* zinc-blende gallium arsenide (No. 216), +4.5% shear deformation between [110] and [001]: PBE+D3 theoretical lowest direct band-gap energy E_dir 0.163 eV; vs experiment: unstrained GaAs (zincblende, F-43m): band gap = 1.42 eV (300 K, spectroscopic ellipsometry)